{"formula": "Sc4In2AlN7", "sg": "I4mm", "xc": "vdW-DF2", "remark": "doubtful: it includes the strain energy of another functional's geometry", "formation energy [eV/atom]": -1.3}
{"formula": "BaAg2InSe4", "sg": "I-42m", "xc": "PET-OMAD-S (machine-learned potential)", "formation energy [eV/atom]": -0.7}
{"formula": "SnSTe", "sg": "P2/m", "xc": "r2SCAN+rVV10", "density of states within about 0.2 eV of the Fermi level [states/eV per atom]": 0.155, "shear modulus (Hill average) [GPa]": 14.49, "Young's modulus (Hill average) [GPa]": 37.38, "Poisson's ratio (Hill average)": 0.290}
{"formula": "Hf4ZrN4", "sg": "I4/m", "xc": "PBEsol", "density of states within about 0.2 eV of the Fermi level [states/eV per atom]": 0.420, "shear modulus (Hill average) [GPa]": 129.7, "Young's modulus (Hill average) [GPa]": 329.6, "elastic constant C11 [GPa]": 430.0, "elastic constant C12 [GPa]": 125.3, "elastic constant C13 [GPa]": 152.8}
{"formula": "SrAg2GeS2Se2", "sg": "P21212", "xc": "HSE06", "formation energy [eV/atom]": -0.8}
{"formula": "cubic perovskite barium titanate", "xc": "PBEsol", "shear modulus (Hill average) [GPa]": 116.4, "Young's modulus (Hill average) [GPa]": 287.2, "elastic constant C11 [GPa]": 319.0, "elastic constant C12 [GPa]": 110.0, "elastic constant C44 [GPa]": 125.1, "experiment": "Young's modulus = 120 GPa (cubic, ceramic, above Tc), C11 = 214 GPa (cubic), C12 = 140 GPa (cubic), C44 = 108 GPa (cubic, single crystal, paraelectric phase); BaTiO3 (tetragonal, P4mm): shear modulus = 67 GPa (polycrystal, 293 K)"}
{"formula": "Cd2In2O5", "sg": "R3m", "xc": "mTASK", "calculated smallest direct gap [eV]": 1.539}
{"formula": "Ti5Au", "sg": "P4/mmm", "xc": "vdW-DF3-opt2", "density of states within about 0.2 eV of the Fermi level [states/eV per atom]": 1.215}
{"formula": "Ag2Zn3Al3", "sg": "R32", "xc": "HSEsol", "remark": "doubtful", "density of states within about 0.2 eV of the Fermi level [states/eV per atom]": 0.127}
{"formula": "TiSi2-type titanium digermanide", "xc": "r2SCAN+SOC", "density of states within about 0.2 eV of the Fermi level [states/eV per atom]": 0.334}
{"formula": "Sr4Ga6O12S", "sg": "I-43m", "case": "(001) in-plane biaxial strain of +2.25%, no out-of-plane cell relaxation", "xc": "r2SCAN", "mean distance to the nearest neighbour [Å]": 2.015, "shortest distance from O to its first shell of neighbours [Å]": 1.855, "longest distance from O to its first shell of neighbours [Å]": 1.859}
{"formula": "copper (Cu)", "xc": "r2SCAN", "elastic constant C44 [GPa]": 93.80, "Poisson's ratio (Hill average)": 0.340, "longitudinal speed of sound in a polycrystal [km/s]": 5.106, "transverse speed of sound in a polycrystal [km/s]": 2.512, "elastic Debye temperature [K]": 372.3, "experiment": "C44 = 75.39 GPa (single crystal, 300 K), Poisson's ratio = 0.35 (298 K), longitudinal speed of sound = 5.01 km/s (approximate), transverse speed of sound = 2325 m/s (293 K), Debye temperature = 347 K (compiled low-temperature limit)"}